Crystal & Symmetry & Case & Functional & Result & measured \\
\hline
InPt$_{2}$Ca$_{2}$ & #15 & +0.5% biaxial strain in the (100) plane & r2SCAN & a-axis lattice constant 10.06 angstrom; lattice parameter b 5.714 angstrom; cell length c 8.186 angstrom; theoretical density 8.542 g cm⁻³; average nearest-neighbor distance ⟨d$_{NN}$⟩ 2.809 angstrom; shortest center-to-vertex distance in the Ca coordination polyhedron 3.037 angstrom & InPt2Ca2 (C2/c): a = 10.043, b = 5.689, c = 8.131 Å (X-ray powder and single-crystal diffraction, on the paper's own axes) \\
Cs2BaPb2Te4 & C2/m & - & PBEsol & a-axis lattice constant 19.63 angstrom; lattice parameter b 4.599 angstrom; cell length c 9.538 angstrom; theoretical density 5.782 g cm⁻³; average nearest-neighbor distance ⟨d$_{NN}$⟩ 3.210 angstrom; ∠(a, c) of the conventional cell 117.7 ° & - \\
AgCuPt$_{8}$ & #83 & - & r2SCAN & a-axis lattice constant 6.223 angstrom; cell length c 3.902 angstrom; theoretical density 19.04 g cm⁻³; average nearest-neighbor distance ⟨d$_{NN}$⟩ 2.721 angstrom & - \\
Cd$_{2}$Ag$_{4}$SiGeS$_{8}$ & #6 & -2% biaxial strain in the (001) plane & HSE06 & a-axis lattice constant 6.501 angstrom; lattice parameter b 7.610 angstrom; cell length c 7.260 angstrom; theoretical density 4.686 g cm⁻³; average nearest-neighbor distance ⟨d$_{NN}$⟩ 2.304 angstrom; shortest center-to-vertex distance in the Si coordination polyhedron 2.120 angstrom & - \\
AlCo$_{2}$Si$_{2}$ & #164 & -3% biaxial strain in the (0001) plane & r2SCAN & a-axis lattice constant 3.775 angstrom; cell length c 4.667 angstrom; theoretical density 5.796 g cm⁻³; average nearest-neighbor distance ⟨d$_{NN}$⟩ 2.272 angstrom; shortest center-to-vertex distance in the Al coordination polyhedron 2.312 angstrom; distance from Al to its farthest first-shell neighbor 2.312 angstrom & - \\
InTi$_{2}$Hf$_{2}$ & #47 & -2% biaxial strain in the (001) plane & r2SCAN & a-axis lattice constant 3.143 angstrom; lattice parameter b 3.976 angstrom; cell length c 15.80 angstrom; theoretical density 9.545 g cm⁻³; average nearest-neighbor distance ⟨d$_{NN}$⟩ 2.965 angstrom; shortest center-to-vertex distance in the Hf coordination polyhedron 2.907 angstrom & - \\
bismuth tungstate & #12 & -1.5% uniaxial strain along [010] & r2SCAN & a-axis lattice constant 16.33 angstrom; lattice parameter b 3.761 angstrom; cell length c 8.299 angstrom; theoretical density 9.297 g cm⁻³; average nearest-neighbor distance ⟨d$_{NN}$⟩ 2.051 angstrom; shortest center-to-vertex distance in the W coordination polyhedron 1.779 angstrom & unstrained Bi2WO6 (Pca21): density = 9.5 g/cm³ \\
Mo$_{4}$W$_{3}$ & #42 & - & r2SCAN & a-axis lattice constant 3.162 angstrom; lattice parameter b 4.477 angstrom; cell length c 31.29 angstrom; theoretical density 14.03 g cm⁻³; average nearest-neighbor distance ⟨d$_{NN}$⟩ 2.735 angstrom; shortest center-to-vertex distance in the W coordination polyhedron 2.737 angstrom & - \\
RuAg2O2F4 & C2/m & - & PBEsol & a-axis lattice constant 9.988 angstrom; lattice parameter b 5.605 angstrom; cell length c 5.412 angstrom; theoretical density 5.409 g cm⁻³; average nearest-neighbor distance ⟨d$_{NN}$⟩ 1.909 angstrom; ∠(a, c) of the conventional cell 120.6 ° & - \\
RaN$_{2}$ & #15 & -1.5% biaxial strain in the (010) plane & r2SCAN & a-axis lattice constant 7.242 angstrom; lattice parameter b 4.592 angstrom; cell length c 7.425 angstrom; theoretical density 7.074 g cm⁻³; average nearest-neighbor distance ⟨d$_{NN}$⟩ 1.733 angstrom; shortest center-to-vertex distance in the Ra coordination polyhedron 2.739 angstrom & - \\
Cd$_{4}$SSe$_{2}$Te & #115 & +0.5% uniaxial strain along [001] & HSE06 & a-axis lattice constant 4.377 angstrom; cell length c 12.36 angstrom; theoretical density 5.382 g cm⁻³; average nearest-neighbor distance ⟨d$_{NN}$⟩ 2.653 angstrom; shortest center-to-vertex distance in the Cd coordination polyhedron 2.583 angstrom; distance from Cd to its farthest first-shell neighbor 2.804 angstrom & - \\
manganese sulfide & #136 & at 2.5 GPa & PBEsol & a-axis lattice constant 6.483 angstrom; cell length c 3.589 angstrom; theoretical density 3.831 g cm⁻³; average nearest-neighbor distance ⟨d$_{NN}$⟩ 2.273 angstrom; shortest center-to-vertex distance in the Mn coordination polyhedron 2.273 angstrom; distance from Mn to its farthest first-shell neighbor 2.277 angstrom & MnS (Fm-3m) at ambient pressure: density = 4 g/cm³ \\
In$_{2}$CaSiO$_{6}$ & #9 & -2.4% biaxial strain in the (001) plane & r2SCAN & a-axis lattice constant 10.52 angstrom; lattice parameter b 8.910 angstrom; cell length c 5.643 angstrom; theoretical density 5.158 g cm⁻³; average nearest-neighbor distance ⟨d$_{NN}$⟩ 1.890 angstrom; shortest center-to-vertex distance in the O coordination polyhedron 1.609 angstrom & - \\
TaHf$_{2}$TiSi$_{4}$ & #47 & -1.5% uniaxial strain along [100] & r2SCAN & a-axis lattice constant 3.665 angstrom; lattice parameter b 4.623 angstrom; cell length c 7.607 angstrom; theoretical density 8.994 g cm⁻³; average nearest-neighbor distance ⟨d$_{NN}$⟩ 2.615 angstrom; shortest center-to-vertex distance in the Hf coordination polyhedron 2.683 angstrom & - \\
Ga$_{4}$Ag$_{3}$PdSrBa & #24 & - & r2SCAN & a-axis lattice constant 6.420 angstrom; lattice parameter b 6.438 angstrom; cell length c 21.48 angstrom; theoretical density 6.987 g cm⁻³; average nearest-neighbor distance ⟨d$_{NN}$⟩ 2.780 angstrom; shortest center-to-vertex distance in the Pd coordination polyhedron 2.576 angstrom & - \\
C$_{20}$H$_{14}$N$_{4}$ & #2 & at 3 GPa & HSE06+D3 & a-axis lattice constant 5.421 angstrom; lattice parameter b 7.515 angstrom; cell length c 8.236 angstrom; theoretical density 1.619 g cm⁻³; average nearest-neighbor distance ⟨d$_{NN}$⟩ 1.155 angstrom; shortest center-to-vertex distance in the C coordination polyhedron 1.074 angstrom & - \\
PdFe$_{3}$Ir$_{3}$ & #63 & at 3 GPa & r2SCAN & a-axis lattice constant 3.847 angstrom; lattice parameter b 25.26 angstrom; cell length c 3.868 angstrom; theoretical density 15.03 g cm⁻³; average nearest-neighbor distance ⟨d$_{NN}$⟩ 2.565 angstrom; shortest center-to-vertex distance in the Pd coordination polyhedron 2.581 angstrom & - \\
ZrYBa$_{2}$O$_{6}$ & #12 & - & r2SCAN & a-axis lattice constant 10.52 angstrom; lattice parameter b 6.069 angstrom; cell length c 6.110 angstrom; theoretical density 5.752 g cm⁻³; average nearest-neighbor distance ⟨d$_{NN}$⟩ 2.238 angstrom; ∠(a, c) of the conventional cell 125.4 ° & - \\
C$_{22}$H$_{24}$S$_{2}$ & #2 & at 0.5 GPa & HSE06+D3 & a-axis lattice constant 4.441 angstrom; lattice parameter b 7.638 angstrom; cell length c 12.89 angstrom; theoretical density 1.358 g cm⁻³; average nearest-neighbor distance ⟨d$_{NN}$⟩ 1.165 angstrom; shortest center-to-vertex distance in the S coordination polyhedron 1.720 angstrom & - \\
fcc rhodium & - & - & r2SCAN & a-axis lattice constant 3.800 angstrom; theoretical density 12.46 g cm⁻³; average nearest-neighbor distance ⟨d$_{NN}$⟩ 2.687 angstrom; shortest center-to-vertex distance in the Rh coordination polyhedron 2.687 angstrom; distance from Rh to its farthest first-shell neighbor 2.687 angstrom & a = 3.805 Å (fcc), density = 12.41 g/cm³ (wrought metal) \\
Zr$_{2}$In$_{2}$Se$_{3}$S$_{3}$ & #6 & +1% biaxial strain in the (001) plane & r2SCAN & a-axis lattice constant 6.695 angstrom; lattice parameter b 6.484 angstrom; cell length c 6.668 angstrom; theoretical density 4.937 g cm⁻³; average nearest-neighbor distance ⟨d$_{NN}$⟩ 2.671 angstrom; shortest center-to-vertex distance in the Se coordination polyhedron 2.771 angstrom & - \\
InGa6N7 & R3m & -1.5% uniaxial strain along [1-100] & r2SCAN & a-axis lattice constant 3.201 angstrom; cell length c 55.85 angstrom; theoretical density 6.281 g cm⁻³; average nearest-neighbor distance ⟨d$_{NN}$⟩ 1.953 angstrom; shortest center-to-vertex distance in the Ga coordination polyhedron 1.920 angstrom; distance from Ga to its farthest first-shell neighbor 1.970 angstrom & - \\
Mo$_{2}$VHfN$_{4}$ & #156 & -0.5% biaxial strain in the (0001) plane & r2SCAN & a-axis lattice constant 2.871 angstrom; cell length c 11.24 angstrom; theoretical density 9.874 g cm⁻³; average nearest-neighbor distance ⟨d$_{NN}$⟩ 2.146 angstrom; shortest center-to-vertex distance in the N coordination polyhedron 2.077 angstrom; distance from N to its farthest first-shell neighbor 2.255 angstrom & - \\
Ag$_{2}$ScO$_{4}$ & #88 & - & r2SCAN & a-axis lattice constant 5.744 angstrom; cell length c 9.811 angstrom; theoretical density 6.662 g cm⁻³; average nearest-neighbor distance ⟨d$_{NN}$⟩ 2.086 angstrom; shortest center-to-vertex distance in the O coordination polyhedron 2.064 angstrom; distance from O to its farthest first-shell neighbor 2.333 angstrom & - \\